Simulation summary

According to PET-OMAD-S (machine-learned potential), PbSnSSe (space group R3m, #160) has a single-crystal elastic constant C44 of 44.82 GPa, a Poisson's ratio from the Hill-averaged bulk and shear moduli of 0.297, an isotropic aggregate VP of 3.499 km s⁻¹, an aggregate shear-wave velocity VS of 1.878 km s⁻¹ and an elastic-constant Debye temperature TD of 210.8 K.
At the DFT (PBEsol) level, Fe2PtPd (space group Pmmm, #47) shows an average DOS within approximately ±0.2 eV of the Fermi level of 0.643 states/eV per atom, a ⟨vF⟩ of 4.472 10⁵ m/s, a spin polarization near the Fermi level of -46.92 % and a maximum local spin moment of 2.941 Bohr magnetons.
According to r2SCAN+D3(BJ), a 2D sheet of 4H-SnS2 (3 layers) has a theoretical Eg of 1.65 eV. In experiments on bulk SnS2 (4-layer polytype, P63mc), the band gap is 2.22 eV (optical absorption).
According to PBE0, In substituting for Si in 3C-SiC (space group F-43m) (1 in 27) (remark: doubtful) has a M_tot per cell of 0.250 Bohr magnetons and a maximum local spin moment of 0.023 Bohr magnetons.
According to r2SCAN meta-GGA, the (110) surface of Sn7S2Se5 (space group C2/m) (8.1 Å film) has an ionization potential (IP) of 4.88 eV.
According to DFT (PBEsol), h-WO3 (space group P6/mmm, #191) has a theoretical Eg of 0.57 eV. Measurements on WO3 (hexagonal, P6/mmm) find a band gap of 2.74 eV (nanostructure, UV-vis diffuse reflectance).
At the HSE06@PBE level, scheelite-type YAsO4 (space group I41/a) shows a theoretical Eg of 6.03 eV.
According to DFT (PBE), the (110) surface of B2 AuZn (space group Pm-3m, #221) (9.0 Å film) has a surface energy σ of 0.69 J/m².
According to r2SCAN+rVV10, MgY2GeSb (space group Pmc21, #26) has an average DOS within approximately ±0.4 eV of the Fermi level of 0.394 states/eV per atom.
According to DFT (PBE), a 2D sheet of Sc4SeTeS4 has an average nearest-neighbor distance of 2.544 Å, a vertical height h between the lowest and highest atoms of 6.440 Å, a unit cell dimension a of 3.589 Å, a unit-cell edge length b of 14.10 Å, a mean Te–neighbor distance (3 nearest neighbors) of 2.892 Å and a mean S–neighbor distance (3 nearest neighbors) of 2.568 Å.
According to DFT-LDA, Sc2VN3 (space group P-3m1, #164) has a ΔHf of -2.04 eV per atom.
At the r2SCAN+D3(BJ) level, AlGaN2 (space group R-3m, #166) (remark: doubtful) shows an electron effective mass of 0.34 mₑ.
At the DFT-LDA level, SnGeSe2 (space group P21/m, #11) (remark: doubtful) shows an electron effective mass of 0.20 mₑ.
At the rev-vdW-DF2 level, a sheet of Ni2P2As3F3 (space group Cm) (2 layers) (remark: doubtful) shows an E_vac − EF of 4.81 eV.
According to DFT-LDA, B1 LiCl has a K0 of 41 GPa. When it is measured, the bulk modulus is 29.8 GPa (rocksalt, 298 K, isothermal, from compiled compressibilities).
According to DFT-LDA, a neutral Ni-site vacancy (site 1 of 3) in Ti4PtNi3Si4 (space group Pm, #6) (24-atom cell, from the pure elements) (remark: doubtful: it includes the strain energy of another functional's geometry) has an energy of formation of 2.64 eV.
At the HSE06+D3(BJ) level, the (110) surface of chalcopyrite CuGaSe2 (6.0 Å film) shows a theoretical min. direct gap of 1.913 eV. Experiment gives bulk CuGaSe2 (chalcopyrite, I-42d) a band gap of 1.68 eV.
According to rev-vdW-DF2, a neutral Se-site vacancy (next to 3 W) in WTaSe4 (space group P-6m2, #187) (24-atom cell) (remark: doubtful) has an average DOS within approximately ±0.4 eV of the Fermi level of 0.444 states/eV per atom.
According to DFT-LDA, a 2D sheet of SnGeS2Se2 (space group Pm, #6) (1 layer) has a cleavage energy Ecl of 0.25 J/m².
According to HSE06 hybrid DFT, the (110) surface of ZnTe (space group F-43m) (8.7 Å film) has an E_vac − E_CBM of 3.17 eV. Experimentally, ZnTe (F-43m) has an electron affinity of 3.53 eV.
At the PBE+D4 level, the (110) surface of HgZnO2 (space group Cmmm, #65) (12.2 Å film) shows an E_vac − EF of 5.72 eV.
According to DFT (PBE), the (001) surface of MnP-type PtSi (12.0 Å film) has an average nearest-neighbor distance of 2.420 Å, a film thickness (nucleus to nucleus) of 10.98 Å and a shortest nearest-neighbor distance of 2.381 Å.
According to DFT (PBEsol), the (001) surface of bcc Fe (space group Im-3m, #229) (4.2 Å film) has a net spin moment of 2.88 μB per atom.
According to r2SCAN+rVV10, the (110) surface of Ru2ZnGe (space group P4/mmm, #123) (4.2 Å film) has an E_vac − EF of 4.79 eV.
At the r2SCAN+rVV10 level, a sheet of CrOCl (space group Pmmn) (2 layers) shows an E_vac − E_CBM of 4.81 eV.
At the HSE06@PBE level, Ga replacing Pb in 2H-PbI2 (under -0.75% of biaxial strain in the (0001) plane, 1 in 9) shows a theoretical largest gap near EF of 1.452 eV, a theoretical highest occupied to lowest unoccupied eigenvalue gap of 0.562 eV, a M_tot per cell of 1 Bohr magnetons and a maximum local spin moment of 0.235 Bohr magnetons. In experiments on undoped PbI2 (P-3m1), the band gap is 2.32 eV (298 K, direct).
According to PBE+D3(BJ), a sheet of MoSeTe (space group P63mc) (1 layer) (remark: doubtful) has an E_vac − E_CBM of 4.10 eV.
At the WC level, the (010) surface of HfTiO4 (space group P21/m) (3.6 Å film) shows an ionization potential (IP) of 7.79 eV.
According to DFT (PBEsol), a neutral N-site vacancy in Nb3CN2 (space group P-6m2, #187) (24-atom cell) has an average outward displacement of the defect's nearest neighbors of 0.023 Å and a maximum host-atom displacement Δr_max of 0.024 Å.
According to r2SCAN meta-GGA, anti-K2NiF4-type Ca4Sb2O has a unit cell dimension a of 4.697 Å, a c-axis lattice parameter of 16.31 Å, a crystal density of 3.875 g/cm^3, an average nearest-neighbor distance of 2.688 Å and a mean Sb–neighbor distance (9 nearest neighbors) of 3.294 Å. Measurements on it find a = 4.677, c = 16.342 Å (diffraction).
At the r2SCAN meta-GGA level, S replacing Te (site 3 of 3) in a sheet of Sb4Se3Te3 (1 in 6) (remark: doubtful) shows an E_vac − E_CBM of 4.64 eV.
According to PBE+D3(BJ), a 2D sheet of BiTaS2Se2 (space group Cm, #8) (1 layer) (remark: doubtful) has an E_vac − EF of 5.60 eV.